[PBEsol] monoclinic ordered W₀.₅Mo₀.₅Si₂ (P2), (001) biaxial strain, ε = -2.4%: lattice constant a = 4.473 Å, lattice constant b = 6.432 Å, lattice constant c = 8.045 Å, density = 8.441 g/cm³, mean distance to the nearest neighbour = 2.502 Å, shortest distance from Si to its first shell of neighbours = 2.492 Å
[PBE+D3(BJ)] Sb2As2Se3Te3 (Pm), -1.2% uniaxial strain along [100]: lattice constant a = 11.28 Å, lattice constant b = 3.997 Å, lattice constant c = 12.22 Å, density = 6.106 g/cm³, mean distance to the nearest neighbour = 2.679 Å, shortest distance from Te to its first shell of neighbours = 2.629 Å
[PBEsol] L11 CoPt (R-3m), -4.5% uniaxial strain along [0001]: lattice constant a = 2.698 Å, lattice constant c = 12.17 Å, density = 16.50 g/cm³, mean distance to the nearest neighbour = 2.557 Å, shortest distance from Pt to its first shell of neighbours = 2.557 Å, longest distance from Pt to its first shell of neighbours = 2.698 Å; vs experiment: unstrained CoPt (phase not stated): density 15.74 g/cm³ (annealed, partially ordered)
[PBEsol] tetragonal ordered Ge₀.₅Si₀.₅S₂ (I4̄): lattice constant a = 5.543 Å, lattice constant c = 8.795 Å, density = 2.814 g/cm³, mean distance to the nearest neighbour = 2.151 Å
[r²SCAN] GeSi7 (Amm2): lattice constant a = 3.865 Å, lattice constant b = 7.728 Å, lattice constant c = 10.93 Å, density = 2.739 g/cm³, mean distance to the nearest neighbour = 2.359 Å
[PBE] monoclinic Zr₃TiNb₂N₆ (Pm): lattice constant a = 5.497 Å, lattice constant b = 3.165 Å, lattice constant c = 7.791 Å, density = 7.246 g/cm³, mean distance to the nearest neighbour = 2.197 Å, β of the conventional cell = 90.42 °
[PBE] orthorhombic CuZnInSb₂ (Pmmm), at p = 1.5 GPa: lattice constant a = 3.110 Å, lattice constant b = 3.910 Å, lattice constant c = 9.472 Å, density = 7.025 g/cm³, mean distance to the nearest neighbour = 2.744 Å, shortest distance from In to its first shell of neighbours = 3.083 Å
[PBE] rhombohedral Hf₂NbTi₂C₅ (R3m), (0001) biaxial strain, ε = -1.5%: lattice constant a = 3.135 Å, lattice constant c = 39.14 Å, density = 9.056 g/cm³, mean distance to the nearest neighbour = 2.212 Å, shortest distance from C to its first shell of neighbours = 2.184 Å, longest distance from C to its first shell of neighbours = 2.290 Å
[PBE] orthorhombic GaAl₂As₃ (Imm2): lattice constant a = 4.057 Å, lattice constant b = 12.17 Å, lattice constant c = 5.731 Å, density = 4.091 g/cm³, mean distance to the nearest neighbour = 2.481 Å
[PBEsol] rhombohedral Fe₂Co₃Ni₃ (R3̄m): lattice constant a = 3.946 Å, lattice constant c = 19.10 Å, density = 8.987 g/cm³, mean distance to the nearest neighbour = 2.371 Å
[PBEsol] ZnS (P63mc), +0.75% uniaxial strain along [0001]: lattice constant a = 3.782 Å, lattice constant c = 49.89 Å, density = 4.189 g/cm³, mean distance to the nearest neighbour = 2.322 Å, shortest distance from Zn to its first shell of neighbours = 2.322 Å, longest distance from Zn to its first shell of neighbours = 2.332 Å; vs experiment: unstrained ZnS (16-layer polytype, P63mc): a = 3.82, c = 50.08 Å (diffraction); unstrained ZnS (phase not stated): density 4.102 g/cm³
[PBE+U] orthorhombic GdRhGa (Pnma): lattice constant a = 6.923 Å, lattice constant b = 4.341 Å, lattice constant c = 7.847 Å
[PBEsol] alpha-elemental chromium: lattice constant a = 2.813 Å, density = 7.762 g/cm³, mean distance to the nearest neighbour = 2.436 Å; vs experiment: a = 2.88 Å (bcc, 298 K), density 7.19 g/cm³ (at STP)
[PBEsol] MgGeNSb (P3m1): lattice constant a = 3.789 Å, lattice constant c = 6.586 Å, density = 4.719 g/cm³, mean distance to the nearest neighbour = 2.121 Å
[PBE] orthorhombic ZrSb₂ (zirconium diantimonide) (Fddd): lattice constant a = 5.627 Å, lattice constant b = 9.392 Å, lattice constant c = 10.68 Å, density = 7.880 g/cm³, mean distance to the nearest neighbour = 3.103 Å, shortest distance from Sb to its first shell of neighbours = 3.103 Å
[PBE] orthorhombic Na₂Bi₂S₃Se (Imm2): lattice constant a = 5.726 Å, lattice constant b = 5.795 Å, lattice constant c = 11.95 Å, density = 5.352 g/cm³, mean distance to the nearest neighbour = 2.839 Å